formula & space group & case & experiment & theory & remark & result \\
\hline
ruthenium diselenide & Pnnm & - & - & LDA & without LO-TO splitting & maximum zone-center phonon frequency (no LO-TO splitting) 296 1/cm \\
L12 FeNi$_{3}$ & - & at 2.5 GPa & FeNi3 (Cu3Au type, Pm-3m) at ambient pressure: ordered moment 2.97 μB (for Fe, ordered, neutron diffraction) & PBEsol & - & DOS near E$_{F}$ (about ±0.2 eV) 0.754 states/eV per atom; ⟨v$_{F}$⟩ 2.881 10⁵ m/s; spin polarisation of the electronic states near the Fermi level -58.83 %; maximum atom-resolved spin moment 2.815 μB; direction-averaged Drude plasma frequency 5.918 eV; ⟨ρλ⟩ (orientational average) 8.412 10⁻¹⁶ Ω m² \\
ZrTa$_{2}$HfSi$_{4}$ & Pmm2 & biaxial ε$_{∥}$ = +3%, (001) plane & - & PBEsol & - & DOS near E$_{F}$ (about ±0.2 eV) 0.410 states/eV per atom \\
rhombohedral germanium(II) telluride & - & uniaxial strain ∥ [11$\bar{2}$0]: +1% & unstrained GeTe (Fm-3m): volume 27.27 Å³/atom (diffraction) & SCAN & - & average volume per atom 27 Å3/atom \\
BaSrHfTaO6 & F-43m & - & - & MACE-MPA-0 (machine-learned potential) & - & average volume per atom 14 Å3/atom \\
sulvanite (VCu$_{3}$S$_{4}$) & - & - & - & PBEsol & - & theoretical direct band gap 1.402 eV \\
PtIrMn$_{6}$ & P$\bar{6}$m2 & biaxial ε$_{∥}$ = +0.5%, (0001) plane & - & PBE & - & lattice parameter a 5.224 Å; lattice parameter c 4.028 Å; density 12.51 g/cm3; avg. NN distance r$_{NN}$ 2.438 Å; minimum first-shell coordination distance d$_{min}$ of Ir 2.593 Å; maximum distance from Ir to its first-shell neighbors 2.615 Å \\
wurtzite magnesium telluride & - & at 2 GPa & MgTe (P63mc) at ambient pressure: volume 32.42 Å³/atom (diffraction) & PBEsol & - & average volume per atom 32 Å3/atom \\
AgAu & R$\bar{3}$m & - & - & vdW-DF & - & average volume per atom 19 Å3/atom \\
ordered W$_{0.5}$Mo$_{0.5}$Ru$_{3}$ & P$\bar{6}$m2 & uniaxial strain ∥ [1$\bar{1}$00]: -1.5% & - & PET-OMAD-S (machine-learned potential) & - & E$_{strain}$ 3.559 meV atom⁻¹; axial stress under uniaxial loading (tensile positive) -5.670 GPa \\
Pb$_{2}$MnHfSi$_{2}$ & C2/m & cell parameters taken from NbMnPb$_{2}$Si$_{2}$ & - & PBEsol & - & net spin moment 0.5 μB per atom \\
PtHfSi & F$\bar{4}$3m & uniaxial strain ∥ [001]: +2% & unstrained PtHfSi (Pnma): volume 15.91 Å³/atom (diffraction) & PET-OMAD-S+D3(BJ) (machine-learned potential) & - & average volume per atom 18 Å3/atom \\